| formula | symmetry | functional | remark | E_f [eV/atom] | experiment |
|---|---|---|---|---|---|
| Zn4MgS4Te | R3m | PBEsol | - | -0.8 | - |
| Nb2Hf | P-6m2 | HSE06 | - | 0.2 | - |
| Zn4GeSe5 | I4 | vdW-DF2 | - | -0.5 | - |
| TeSe2 | C2 | r2SCAN+D3(BJ) | - | 0.0 | - |
| AgLaSi2 | Cmcm | r²SCAN | - | -0.6 | - |
| TiK2F4Cl2 | C2/m | PBEsol | - | -2.8 | - |
| SnZrBa2O6 | P4/mmm | MS0 | - | -3.0 | - |
| In2AgAsSe2 | I-4m2 | PET-OMAD-S (machine-learned potential) | - | -0.3 | - |
| Sc4MoWN8 | F222 | HSE06 | - | -1.2 | - |
| Sn2Sc6C | P-3m1 | HSE06 | doubtful: it includes the strain energy of another functional's geometry | -0.7 | - |
| Sn2Si | P3m1 | PET-MAD-S 1.6 (machine-learned potential) | - | 0.1 | - |
| Ta5C2Ge2Sn | R3m | r²SCAN | - | 0.2 | - |
| TiScMg | I4mm | HSE06 | - | 0.0 | - |
| PdSe5 | P2/m | HSE06 | - | -0.1 | - |
| Sr2CaAg | P4mm | r²SCAN | - | -0.1 | - |
| Tl2PdF6 | Fm-3m | LDA | doubtful: it includes the strain energy of another functional's geometry | -1.7 | - |
| LiNO3 | R32 | HSE06 | - | -0.9 | LiNO3 (R-3c): formation enthalpy -482.9 kJ/mol (298.15 K, National Bureau of Standards evaluation of thermochemical measurements) |
| RhSrP | P-6m2 | PBEsol | - | -0.9 | - |
| GaAlIn2Se4 | I-42m | PBEsol | - | -0.6 | - |
| Rb4Sr4AsPBi2 | I4mm | HSE06 | - | -0.8 | - |
| Mg4NaSb3 | R-3m | PET-MAD-S 1.6+D3(BJ) (machine-learned potential) | - | -0.6 | - |
| V4CN3 | P2/m | LDA | doubtful: it includes the strain energy of another functional's geometry | -1.2 | - |
| SbSeCl | R3m | rev-vdW-DF2 | - | -0.6 | - |
| GaAl5Ni2Ru4 | I4/mmm | r²SCAN | - | -0.7 | - |